crystal, space group, functional, intrinsic resistivity at 300 K [uOhm cm], measured
cubic NbTc2Sb, No. 225, DFT-r2SCAN, 29.1, -
cubic TaTc, No. 221, DFT-PBEsol, 3.7, -
orthorhombic Ni2PtGa3, No. 65, DFT-PBEsol, 8.1, -
tetragonal tantalum monohydride (TaH), No. 129, DFT-PBEsol, 11.4, -
cubic CaSn3, No. 221, DFT-PBEsol, 17.4, -
cubic Ca2RhPdH6, No. 225, DFT-r2SCAN, 6.3, -
HfBi, P4/nmm, DFT-r2SCAN, 29.5, -
tetragonal Li4Pt3AuH4, No. 123, DFT-r2SCAN, 3.8, -
tetragonal SrRuBH, No. 129, DFT-PBEsol, 87.3, -
rhombohedral LaMgNi3Cu, No. 160, DFT-PBEsol, 27.0, -
tetragonal BaRhIrP2, No. 119, DFT-r2SCAN, 34.7, -
Lu2ScNiC4, Immm, DFT-PBEsol, 51.6, -
tetragonal NaSrPt2H6, No. 123, DFT-r2SCAN, 11.2, -
orthorhombic ZrNi2Pt, No. 63, DFT-r2SCAN, 22.5, -
tetragonal HfCu, No. 129, DFT-r2SCAN, 17.4, -
hexagonal NaCa2N, No. 194, DFT-r2SCAN, 7.7, -
hexagonal BaSn3, No. 194, DFT-r2SCAN, 41.4, "resistivity = 200 μΩ cm (single crystal, 300 K, four-probe)"
hexagonal KBa4Zn2Al3Sb, No. 187, DFT-r2SCAN, 38.2, -
NaCl-type thorium nitride, -, DFT-r2SCAN, 21.2, resistivity = 20 μΩ cm (fcc)
hexagonal Pa2NiSi3, No. 187, DFT-PBEsol, 20.5, -
hexagonal SrAu5, No. 191, DFT-r2SCAN, 15.5, -
cubic LiMgIrAl, No. 216, DFT-PBEsol, 5.9, -
SrMg4Ga, Cmcm, DFT-r2SCAN, 18.6, -
tetragonal PtCdIn, No. 129, DFT-PBEsol, 6.3, -
RhCuBe2, Fm-3m, DFT-PBEsol, 7.2, -
Li4PdH4, I4/mmm, DFT-r2SCAN, 20.2, -
tetragonal CsZn2Sb2, No. 139, DFT-r2SCAN, 38.0, -
Heusler Ni2TiIn, -, DFT-PBEsol, 62.6, -
orthorhombic Sr4GaGe3, No. 25, DFT-r2SCAN, 52.2, -
rhombohedral Ba2GeC3H2, No. 166, DFT-r2SCAN, 33.3, -
hexagonal CaRhCuZn3, No. 187, DFT-r2SCAN, 14.7, -
orthorhombic CaRuB4, No. 65, DFT-PBEsol, 24.9, -